Compound  Symmetry  Functional  K$_0$ [GPa]  experiment
LiSi$_2$B  P4$_2$/nmc  GGA-PBEsol  108  -
BiSbS$_3$  R3m  r2SCAN+rVV10  36  -
zirconium nitride (ZrN)  P6$_3$/mmc  r2SCAN meta-GGA  258  ZrN (Fm-3m): bulk modulus 248 GPa
NbWCN  Pmm2  r2SCAN meta-GGA  365  -
Hf$_2$Al$_5$Ge  P-4m2  r2SCAN meta-GGA  115  -
HfZrCo$_4$Si$_2$  P-6m2  r2SCAN meta-GGA  164  -
TaOsIr  Pnma  r2SCAN meta-GGA  324  -
zinc-blende manganese(II) oxide  -  r2SCAN+U  119  MnO (manganosite, Fm-3m): bulk modulus 162 GPa (powder, isothermal, static compression)
Tb$_3$Fe$_2$Si$_3$  Cmcm  r2SCAN meta-GGA  91  -
Cs$_2$SrTe$_2$  Ibam  r2SCAN meta-GGA  12  -
Hf$_2$Nb$_3$S$_2$  I4/mmm  r2SCAN meta-GGA  95  -
Ga8GeAs6Te  F-43m  r2SCAN meta-GGA  66  -